Rb2Be8AsP5 (P2/m); PET-MAD-S 1.6 (machine-learned potential); E_f -0.38 eV per atom
Ir3Co4 (R3m); MACE-MPA-0 (machine-learned potential); E_f 0.08 eV per atom
KInF3 (R-3); HSE06; E_f -2.58 eV per atom
WMo2AlN4 (P3m1); HSE06 (remark: doubtful: it includes the strain energy of another functional's geometry); E_f -0.31 eV per atom
La3Te2S (P-3m1); LDA (remark: doubtful: it includes the strain energy of another functional's geometry); E_f -1.82 eV per atom
CsNaCd2Sb2 (P-3m1); MACE-MPA-0 (machine-learned potential); E_f -0.38 eV per atom
W6Ag (R-3); vdW-DF-cx (remark: doubtful: it includes the strain energy of another functional's geometry); E_f 0.27 eV per atom
Zn2Hg2SeTe2S (P1); SevenNet-l3i5+D3(BJ) (machine-learned potential); E_f -0.32 eV per atom
CdSn5TeS5 (Cm); WC (remark: doubtful: it includes the strain energy of another functional's geometry); E_f -0.45 eV per atom
AuIn8 (I4/mmm); HSE06 (remark: doubtful: it includes the strain energy of another functional's geometry); E_f -0.01 eV per atom
MgZn2HgSeTe3 (Pm); HSE06 (remark: doubtful: it includes the strain energy of another functional's geometry); E_f -0.69 eV per atom
RbReO4 (I41/a); PBEsol; E_f -1.93 eV per atom [experiment: formation enthalpy -1103 kJ/mol (evaluated thermochemical data)]
In3GaTe10 (Cm); r2SCAN+D3(BJ); E_f -0.30 eV per atom
Y2Fe2CSn2 (C2/m); PBEsol; E_f -0.49 eV per atom
MnFeIr4Ga8 (C2/m); PBEsol; E_f -0.36 eV per atom
Co2Ni3 (C2/m); r2SCAN+rVV10; E_f -0.01 eV per atom